C6H8Cl4N4Pt (C2/c): calculated and measured properties

Volume
- lab: 12.89 Å³/atom (120 K, diffraction)
- calculated, r2SCAN+rVV10: 12.63 Å³/atom